Computed values

r²SCAN run on Li2Mg3Si2 [R3m] finished: volume per atom = 18.3 Å³ per atom
r²SCAN run on La2NiPdI [Cm] finished: volume per atom = 28.2 Å³ per atom
r2SCAN+rVV10 run on NbI2Cl3 [P-1] finished: volume per atom = 31.4 Å³ per atom
r2SCAN+rVV10 run on Ba2ZrO3F2 [Imm2] finished: volume per atom = 16.4 Å³ per atom
r²SCAN run on Na3BiS4 [I-43m] finished: volume per atom = 23.6 Å³ per atom
r²SCAN run on CdAlSbTe [R3m] finished: volume per atom = 32.0 Å³ per atom
r2SCAN+rVV10 run on NaCaI3 [Pnma] finished: volume per atom = 36.9 Å³ per atom
r²SCAN run on Sr3Ga2N4 [Pnnm] finished: volume per atom = 16.1 Å³ per atom
GGA-PBEsol run on ScVIr5P2 [P4/mmm] finished: volume per atom = 14.2 Å³ per atom
r²SCAN run on NaCa3SnSb [Pmn2_1] finished: volume per atom = 30.7 Å³ per atom
r²SCAN run on RaBe3O4 [P-62c] finished: volume per atom = 11.2 Å³ per atom
r2SCAN+rVV10 run on RaMo3S3 [P63/m] finished: volume per atom = 21.1 Å³ per atom
r2SCAN+rVV10 run on Zn4SbBr5 [Pmm2] finished: volume per atom = 28.9 Å³ per atom
r²SCAN run on Sc2RhBi [Fm-3m] finished: volume per atom = 20.4 Å³ per atom
r²SCAN run on chalcopyrite CuFeS2 finished: volume per atom = 18.0 Å³ per atom [measured: volume 18.22 Å³/atom (diffraction)]
r²SCAN run on Zr3Ni20P6 [Fm-3m] finished: volume per atom = 11.8 Å³ per atom